{"compound": "ordered Rb0.5Li0.5Cl", "space_group": "P4/nmm", "method": "HSE06 hybrid DFT", "minimum optical phonon frequency ω_min at the Γ point (imaginary modes negative) [cm^-1]": 38.65}
{"compound": "SrRuTeO6", "space_group": "P312", "system": "at 5 GPa", "method": "vdW-DF2", "minimum optical phonon frequency ω_min at the Γ point (imaginary modes negative) [cm^-1]": 127.5}
{"compound": "MoN", "space_group": "Pnma", "method": "OFR2", "average volume per atom [Å³ per atom]": 10.0, "measured": "MoN (P63mc): volume 10.01 Å³/atom (diffraction)"}
{"compound": "Sc3Cu3SiGe2", "space_group": "P-62m", "method": "r2SCAN meta-GGA", "remark": "doubtful", "electrical resistivity at 300 K [uOhm cm]": 40.3}
{"compound": "Ag4LiI5", "space_group": "R-3m", "method": "r2SCAN meta-GGA", "ρ [g/cm³]": 6.242, "mean nearest-neighbour (NN) spacing [Å]": 3.051, "length of lattice vector a [Å]": 4.326, "c-axis lattice parameter [Å]": 52.84, "mean distance d_avg of the 6 nearest atoms from the Ag site [Å]": 3.063}
{"compound": "LuOsH6", "space_group": "R-3m", "method": "HSE06 hybrid DFT", "magnetic moment per atom [μB per atom]": 0.12}
{"compound": "SrPtO3", "space_group": "Cmcm", "method": "DFT-LDA", "bulk modulus B0 [GPa]": 178}
{"compound": "V3Mo2", "space_group": "I4/mmm", "method": "r2SCAN meta-GGA", "ρ [g/cm³]": 8.130, "mean nearest-neighbour (NN) spacing [Å]": 2.626, "length of lattice vector a [Å]": 3.049, "c-axis lattice parameter [Å]": 15.14, "mean distance d_avg of the 14 nearest atoms from the V site [Å]": 2.809}
{"compound": "AgZnAlSe3", "space_group": "Cm", "method": "HSE06 hybrid DFT", "mean distance d_avg of the 4 nearest atoms from the Al site [Å]": 2.414}
{"compound": "InGa2P2Sb", "space_group": "Cm", "method": "PET-OMAD-S (machine-learned potential)", "heat of formation [eV per atom]": -0.23}
{"compound": "Ti2InS", "space_group": "R3m", "method": "r2SCAN meta-GGA", "length of lattice vector a [Å]": 3.363, "c-axis lattice parameter [Å]": 21.66, "ρ [g/cm³]": 5.696, "mean nearest-neighbour (NN) spacing [Å]": 2.510}
{"compound": "Lu4S3O4", "space_group": "Amm2", "system": "on the lattice of Y4S3O4", "method": "r2SCAN meta-GGA", "mean nearest-neighbour (NN) spacing [Å]": 2.266, "mean distance d_avg of the 4 nearest atoms from the Lu site [Å]": 2.229}
{"compound": "HfRuIrAl", "space_group": "F-43m", "system": "+1% uniaxial strain along [111]", "method": "QSGW", "calculated band gap [eV]": 0.29}
{"compound": "SrSb2SnO6", "space_group": "R3", "method": "DFT-LDA", "average high-frequency dielectric constant": 4.292, "n_avg (long-wavelength limit, mean over directions)": 2.072, "birefringence (ne − no)": -0.074}
{"compound": "BaAg2SeTe", "space_group": "P3m1", "method": "DFT (PBEsol)", "effective mass of electrons [m0]": 0.09}
{"compound": "fluorite-type CoSi2", "space_group": "Fm-3m", "system": "+3% biaxial strain in the (110) plane", "method": "r2SCAN+rVV10", "mean density of states in a window of roughly ±0.2 eV centred on EF [states/eV per atom]": 0.342, "⟨vF⟩ [10⁵ m/s]": 7.328, "free-carrier plasma energy averaged over all directions [eV]": 6.328, "ρ0λ averaged over transport directions [10⁻¹⁶ Ω m²]": 9.598, "strain energy [meV/atom]": 20.51, "average of the two in-plane principal stresses (tension taken as positive) [GPa]": 7.803, "measured": "unstrained CoSi2 (Fm-3m): plasma energy 5.8 eV (optical)"}
{"compound": "Mg2CdZn2O5", "space_group": "R3m", "method": "PET-OMat-S (machine-learned potential)", "C44 [GPa]": 35.67, "Poisson's ratio νH in the Hill approximation": 0.335, "polycrystalline longitudinal elastic wave velocity vl [km/s]": 5.976, "transverse acoustic velocity vT in polycrystalline form [km/s]": 2.978, "elastic Debye temperature θD [K]": 421.1}
{"compound": "RuIrGe2", "space_group": "Pmc2_1", "method": "HSE06 hybrid DFT", "average volume per atom [Å³ per atom]": 14.7}
{"compound": "Ta5Hg", "space_group": "P4/mmm", "method": "DFT (PBEsol)", "mean density of states in a window of roughly ±0.2 eV centred on EF [states/eV per atom]": 1.077}
{"compound": "ordered Ga0.75Al0.25P", "space_group": "Amm2", "system": "on the lattice of Ga3AlAs4", "method": "DD-RSH-CAM", "calculated band gap [eV]": 1.97}
{"compound": "ordered ZnSe0.8Te0.2", "space_group": "I-4m2", "system": "-2% biaxial strain in the (100) plane", "method": "r2SCAN meta-GGA", "strain energy [meV/atom]": 7.083, "average of the two in-plane principal stresses (tension taken as positive) [GPa]": -2.405}
{"compound": "Y2H2TeSe3", "space_group": "Pm", "method": "DFT-LDA", "remark": "doubtful: it includes the strain energy of another functional's geometry", "heat of formation [eV per atom]": -1.05}
{"compound": "PbAs2O6", "space_group": "P-31m", "system": "on the lattice of CdAs2O6", "method": "DFT (PBEsol)", "calculated band gap [eV]": 1.72}
{"compound": "Sr2ZrTiO6", "space_group": "C2/m", "system": "-0.8% biaxial strain in the (001) plane", "method": "r2SCAN+D3(BJ)-ATM", "remark": "without LO-TO splitting", "top zone-centre optical mode [cm^-1]": 833}